Simulation summary

- alpha-ZrSi (Pnma): r2SCAN+rVV10 G 101 GPa, Young's modulus 248 GPa
- Ag3AsS4 (Pmn21): r2SCANh cell volume per atom 22.6 A^3/atom [experiment: volume 22.33 Å³/atom (diffraction)]
- BaB2O4 (01-12) (R3c): r2SCAN Ead of H2O on a metal(loid) cation -1.15 eV, Ead of NH3 on a metal(loid) cation -0.82 eV, relative energy of adsorption ΔEad(H2O) − ΔEad(NH3) at a surface metal or metalloid ion -0.32 eV
- AlS (R3m): r2SCAN shallow-donor binding energy in the hydrogenic effective-mass approximation 243.5 meV, donor Bohr radius 4.5 angstrom, static relative permittivity εr screening a point charge 6.6
- Hf15SnO32 (P1): r2SCAN theoretical density 9.91 g/cm³, energy relative to competing phases 11 meV atom⁻¹, cohesive energy (E_coh) 7.62 eV/atom
- Ca3Mg2Cu2P4 (P-3m1), Co_i defect: r2SCAN, against HSE06's band edges donor transition level below the conduction band minimum 0.35 eV, acceptor level above the VBM 0.76 eV, deepest defect level measured from the nearest band edge 0.35 eV
- CaMgAl3 (110) (I-4m2): r2SCAN specific surface energy 1.00 J/m2
- TaTe4 (P4/mcc): r2SCAN+rVV10 G 25 GPa, Young's modulus 62 GPa